formula; symmetry; case; functional; remark; result; measured
Hf3Zr3N4; Cm; -2% uniaxial strain along [001]; PBEsol; -; "lattice parameter a 15.75 angstrom; b 3.229 angstrom; cell parameter along the c axis 5.450 angstrom; theoretical density 10.46 g/cm3; average nearest-neighbor distance 2.234 angstrom; d_min(Zr–first shell) 2.256 angstrom"; -
InGaAlP₃; P3m1; biaxial ε∥ = +2%, (0001) plane; PBEsol; -; "lattice parameter a 4.031 angstrom; cell parameter along the c axis 9.623 angstrom; theoretical density 3.733 g/cm3; average nearest-neighbor distance 2.398 angstrom; d_min(Ga–first shell) 2.369 angstrom; d_max from Ga to its first coordination shell 2.437 angstrom"; -
NiCu₂Al; F4̄3m; -; PBEsol; -; "lattice parameter a 5.705 angstrom; theoretical density 7.612 g/cm3; average nearest-neighbor distance 2.470 angstrom; d_min(Al–first shell) 2.470 angstrom; d_max from Al to its first coordination shell 2.470 angstrom"; -
CdFeBO4; Pnma; -; PBE+U; -; "lattice parameter a 10.97 angstrom; b 6.191 angstrom; cell parameter along the c axis 4.548 angstrom"; -
Mg2CdZn5Se8; R3m; -2% biaxial strain in the (0001) plane; PBE; -; "lattice parameter a 4.054 angstrom; cell parameter along the c axis 82.59 angstrom; theoretical density 4.745 g/cm3; average nearest-neighbor distance 2.498 angstrom; d_min(Cd–first shell) 2.611 angstrom; d_max from Cd to its first coordination shell 2.656 angstrom"; -
Mo₇CrN₈; Cm; biaxial ε∥ = -1%, (001) plane; PBE; -; "lattice parameter a 9.818 angstrom; b 5.659 angstrom; cell parameter along the c axis 5.634 angstrom; theoretical density 8.868 g/cm3; average nearest-neighbor distance 2.116 angstrom; d_min(Cr–first shell) 2.048 angstrom"; -
Sb; Pm-3m; -; PBE; -; "lattice parameter a 3.103 angstrom; theoretical density 6.768 g/cm3; average nearest-neighbor distance 3.103 angstrom"; "a = 3.16 Å (diffraction); Sb (grey, R-3m): density = 6.69 g/cm³"
C; Fd-3m; -; r2SCAN; -; "lattice parameter a 3.560 angstrom; theoretical density 3.536 g/cm3; average nearest-neighbor distance 1.542 angstrom; d_min(C–first shell) 1.542 angstrom; d_max from C to its first coordination shell 1.542 angstrom"; a = 3.57 Å (cubic, 298 K), density = 3.5 g/cm³ (diamond (bort))
ordered Hf₀.₅Ti₀.₅Si₂; Amm2; biaxial ε∥ = +1.5%, (001) plane; PBE; -; "lattice parameter a 3.671 angstrom; b 3.667 angstrom; cell parameter along the c axis 13.96 angstrom; theoretical density 5.984 g/cm3; average nearest-neighbor distance 2.567 angstrom; d_min(Si–first shell) 2.429 angstrom"; -
La₂FeRh₂Zn; Pnma; -; PBE; -; "lattice parameter a 7.217 angstrom; b 4.222 angstrom; cell parameter along the c axis 16.19 angstrom"; -
ordered ZnGe₀.₅Si₀.₅N₂; Pc; uniaxial strain ε = -1.5% along [001]; PBE; -; "lattice parameter a 5.147 angstrom; b 5.415 angstrom; cell parameter along the c axis 8.089 angstrom; theoretical density 5.396 g/cm3; average nearest-neighbor distance 1.841 angstrom; d_min(N–first shell) 1.748 angstrom"; -
ordered Ba₀.₅Sr₀.₅RuO₃; Amm2; biaxial ε∥ = +1.2%, (001) plane; PBEsol; -; "lattice parameter a 7.539 angstrom; b 3.279 angstrom; cell parameter along the c axis 10.16 angstrom; theoretical density 6.915 g/cm3; average nearest-neighbor distance 2.115 angstrom; d_min(Sr–first shell) 2.531 angstrom"; -
ordered Sn₀.₆₂₅Si₀.₃₇₅; P3m1; -; PBEsol; -; "lattice parameter a 4.297 angstrom; cell parameter along the c axis 14.28 angstrom; theoretical density 4.930 g/cm3; average nearest-neighbor distance 2.585 angstrom; d_min(Sn–first shell) 2.606 angstrom; d_max from Sn to its first coordination shell 2.823 angstrom"; -
Sc₄V₃As₃; P6₃mc; -; PBE; -; "lattice parameter a 8.358 angstrom; cell parameter along the c axis 6.106 angstrom"; -
ordered Ga₀.₂₅Al₀.₇₅N; R3̄m; -; PBE; -; "lattice parameter a 2.914 angstrom; cell parameter along the c axis 28.58 angstrom; theoretical density 4.900 g/cm3; average nearest-neighbor distance 2.051 angstrom; d_min(Al–first shell) 2.038 angstrom; d_max from Al to its first coordination shell 2.051 angstrom"; -
Tb₁₂Mn₆Pb; Im3̄; -; PBE; -; lattice parameter a 9.795 angstrom; -
VNbO₂Se₂; Cmmm; -; PBEsol; -; "lattice parameter a 6.538 angstrom; b 8.869 angstrom; cell parameter along the c axis 3.161 angstrom; theoretical density 6.048 g/cm3; average nearest-neighbor distance 2.157 angstrom"; -
NiCo₂SiGe; P6̄m2; -; PBE; -; "lattice parameter a 3.790 angstrom; cell parameter along the c axis 4.982 angstrom; theoretical density 7.431 g/cm3; average nearest-neighbor distance 2.358 angstrom; d_min(Ge–first shell) 2.491 angstrom; d_max from Ge to its first coordination shell 2.511 angstrom"; -
Cu2TlSe2O10; C2/m; -3% biaxial strain in the (001) plane; PBEsol; -; "lattice parameter a 9.174 angstrom; b 5.890 angstrom; cell parameter along the c axis 8.930 angstrom; theoretical density 4.955 g/cm3; average nearest-neighbor distance 1.770 angstrom; d_min(O–first shell) 1.626 angstrom"; -
ordered InAs₀.₈Sb₀.₂; I4̄m2; -; PBEsol; -; "lattice parameter a 4.374 angstrom; cell parameter along the c axis 30.75 angstrom; theoretical density 5.620 g/cm3; average nearest-neighbor distance 2.661 angstrom; d_min(Sb–first shell) 2.777 angstrom; d_max from Sb to its first coordination shell 2.777 angstrom"; -
MnP-type FeAs; -; at 10 GPa; PBE; -; "lattice parameter a 5.384 angstrom; b 3.189 angstrom; cell parameter along the c axis 5.935 angstrom; theoretical density 8.523 g/cm3; average nearest-neighbor distance 2.301 angstrom; d_min(Fe–first shell) 2.301 angstrom"; "FeAs (Pnma): a = 5.44, b = 3.371, c = 6.026 Å (diffraction, on the paper's own axes); FeAs (Pnma) at ambient pressure: density = 7.83 g/cm³"
In2CTe; R3m; -0.75% uniaxial strain along [0001]; PBE; -; "lattice parameter a 4.005 angstrom; cell parameter along the c axis 21.88 angstrom; theoretical density 6.053 g/cm3; average nearest-neighbor distance 2.386 angstrom; d_min(Te–first shell) 2.823 angstrom; d_max from Te to its first coordination shell 3.140 angstrom"; -
MnCoGe; P63/mmc; -; PBEsol; -; "lattice parameter a 4.030 angstrom; cell parameter along the c axis 5.032 angstrom; theoretical density 8.753 g/cm3; average nearest-neighbor distance 2.390 angstrom"; a = 4.067, c = 5.284 Å (neutron diffraction)
ordered ZnSe₀.₂₅Te₀.₇₅; R3m; -; PBE; -; "lattice parameter a 4.299 angstrom; cell parameter along the c axis 42.03 angstrom; theoretical density 5.357 g/cm3; average nearest-neighbor distance 2.602 angstrom; d_min(Zn–first shell) 2.487 angstrom; d_max from Zn to its first coordination shell 2.676 angstrom"; -
ScNbP₂Br₂; Pm; -; PBE+D3(BJ); -; "lattice parameter a 5.745 angstrom; b 3.605 angstrom; cell parameter along the c axis 6.581 angstrom; theoretical density 4.383 g/cm3; average nearest-neighbor distance 2.512 angstrom; angle between the a and c axes of the conventional cell 91.56 °"; -
MgSnO₂; P2₁/m; uniaxial strain ε = -0.5% along [010]; PBEsol; -; "lattice parameter a 4.982 angstrom; b 3.490 angstrom; cell parameter along the c axis 7.471 angstrom; theoretical density 4.591 g/cm3; average nearest-neighbor distance 2.036 angstrom; d_min(Mg–first shell) 1.995 angstrom"; -
Na₂Ni₂B₂O₇; Cc; -; PBE+U; -; "lattice parameter a 4.927 angstrom; b 8.476 angstrom; cell parameter along the c axis 15.28 angstrom; angle between the a and c axes of the conventional cell 90.60 °"; -
alpha-quartz SiO₂; -; biaxial ε∥ = +1.2%, (0001) plane; PBEsol; -; "lattice parameter a 5.018 angstrom; cell parameter along the c axis 5.445 angstrom; theoretical density 2.521 g/cm3; average nearest-neighbor distance 1.621 angstrom; d_min(O–first shell) 1.621 angstrom; d_max from O to its first coordination shell 1.624 angstrom"; unstrained SiO2 (α-quartz, P3121): a = 4.91, c = 5.371 Å (polycrystal, natural mineral in ore, XRD Rietveld refinement), density = 2.648 g/cm³
Sr3CrMn2O9; R3m; -; PBE+U; -; "lattice parameter a 5.525 angstrom; cell parameter along the c axis 21.22 angstrom"; -
CoFe; P6̄m2; uniaxial strain ε = -1% along [0001]; PBE; doubtful; "lattice parameter a 2.469 angstrom; cell parameter along the c axis 3.891 angstrom; theoretical density 9.275 g/cm3; average nearest-neighbor distance 2.412 angstrom; d_min(Fe–first shell) 2.412 angstrom; d_max from Fe to its first coordination shell 2.469 angstrom"; unstrained CoFe (phase not stated): density = 8.3 g/cm³ (Permendur, nominal 50% Co)
Pt5SSe6Te3; P3m1; +1% biaxial strain in the (0001) plane; r2SCAN+D3(BJ); -; "lattice parameter a 3.846 angstrom; theoretical density 9.570 g/cm3; average nearest-neighbor distance 2.565 angstrom; d_min(Pt–first shell) 2.480 angstrom; d_max from Pt to its first coordination shell 2.657 angstrom"; -
NiSi; Pmmn; -; PBE; -; "lattice parameter a 3.032 angstrom; b 3.271 angstrom; cell parameter along the c axis 4.720 angstrom; theoretical density 6.157 g/cm3; average nearest-neighbor distance 2.356 angstrom; d_min(Ni–first shell) 2.356 angstrom"; "a = 3.021 Å (synchrotron powder XRD, on the paper's own axes); NiSi (orthorhombic, Pnma): density = 5.92 g/cm³ (theoretical density)"